DFT results

rock-salt YS [Fm-3m] was studied in AM05, where its bulk modulus equals 102 GPa. As measured, it has a bulk modulus of 96.9 GPa (single crystal, sound velocity at 30 MHz).
Ge2Mg6Si [Immm, no. 71] was studied in PBE+D3(BJ), where its bulk modulus equals 61 GPa.